Calculated properties

Formula  Symmetry  System  Theory  Remark  Result  experimental value
manganese gallium nitride  Pm-3m  -  r²SCAN  -  bulk modulus 109 GPa  -
RbCdF3  Pm-3m  -  r²SCAN+rVV10  -  magnetic moment per atom 0.00 μ_B/atom  -
PrCuS2  P21/c  -  r²SCAN  -  cell volume per atom 20.3 Å3/atom  volume 20.10 Å³/atom (diffraction)
CoRh2Se4  Fd-3m  -  HSE  -  HSE06 band gap 1.19 eV  -
zirconium oxide  P42/nmc  -  r²SCAN, of the electrons alone, at long wavelengths  -  index of refraction 2.253; n_max − n_min 0.132  ZrO2 (baddeleyite, P21/c): size of the birefringence 0.07 (single crystal, at 589 nm); ZrO2 (tetragonal, P42/nmc): refractive index 2.05 (film, visible region, approximate)
CsFeTe2  I-4m2  -  r²SCAN+rVV10  -  computed smallest valence-to-conduction band separation at the same k-point 0.80 eV  -
BaCoAl4Si2  P4/mmm  -  r²SCAN  -  bulk modulus 89 GPa  -
LiCuAl2Se4  Pc  -  r²SCAN+rVV10  -  ρ 4.14 g/cc; energy relative to competing phases 9 meV/atom; E_coh 3.99 eV/atom  -
PmPd2Cu3  Imm2  -  r²SCAN  4f levels left out  computed bandgap energy 0.00 eV  -
VP2O7  C2  element: Li  r²SCAN+U  -  mean binding energy of lithium in the interstices 3.92 eV/atom; average open-circuit voltage (OCV) for Li insertion 3.92 V; volume expansion upon Li insertion 4.5 %; lithium uptake in atoms per formula unit 1; E_hull of the Li-filled phase (that phase excluded from the hull) 8 meV/atom  -
manganese(II) metavanadate  P42/mnm  -  r²SCAN+U  -  ρ 4.83 g/cc; energy relative to competing phases 62 meV/atom  -
Mn3F8  P-1  -  r²SCAN  -  computed smallest valence-to-conduction band separation at the same k-point 0.36 eV  -
KBaAs  P4/nmm  -  GGA-PBE  -  cell volume per atom 44.0 Å3/atom  -
YCr(BO3)2  R-3  -  r²SCAN+U  -  ρ 4.21 g/cc; energy relative to competing phases 14 meV/atom  -
TiBe2Si2  P-3m1  -  r²SCAN  -  magnetic moment per atom 0.00 μ_B/atom  -
HgCoSe2  I-42d  -  HSE  -  computed bandgap energy 1.78 eV  -
MnCoAs  P-62m  -  GGA-PBE  -  cell volume per atom 12.8 Å3/atom  -
CePt4Al4  P4/nmm  -  PBEsol with Hubbard-I f levels  -  computed E_g in the Hubbard-I limit (zero or 4f-level-limited) 0.0 eV  -
K2CrF5  Pnma  -  the learned potential PET-OMATPES, at its own relaxed structure and not DFT's  -  MLIP equilibrium volume V_0 14.60 Å3/atom; formation energy ΔE_f predicted by a machine-learned interatomic potential (MLIP) for its own relaxed structure -3.201 eV/atom; MLIP E_hull (MLIP-relaxed structure) -17 meV/atom  -
Bi2Hg2Te3  P-3m1  -  r²SCAN+rVV10  -  ρ 8.36 g/cc; energy relative to competing phases 53 meV/atom; E_coh 2.15 eV/atom; DOS at the Fermi level 0.02 per eV per atom  -
Cu3AlS4  P3m1  -  r²SCAN+rVV10  -  magnetic moment per atom 0.00 μ_B/atom  -
AgCuAl2S4  I-4  -  r²SCANh  -  cell volume per atom 19.8 Å3/atom  -
Eu2ZnH4Cl2  C2  -  r²SCAN  -  largest local moment 6.72 μB; spontaneous magnetization 1.12 T; energy gain of the FM state over the most stable alternative spin configuration 1 meV per magnetic atom  -
Mg4As2Te  R-3m  -  r²SCAN+rVV10  -  ρ 3.96 g/cc; energy relative to competing phases 25 meV/atom; E_coh 3.10 eV/atom  -